DFT (PBE) gives 2-MnP₄ an average volume per atom of 15 A^3/atom. In experiments on it, the volume is 14.61 Å³/atom (diffraction).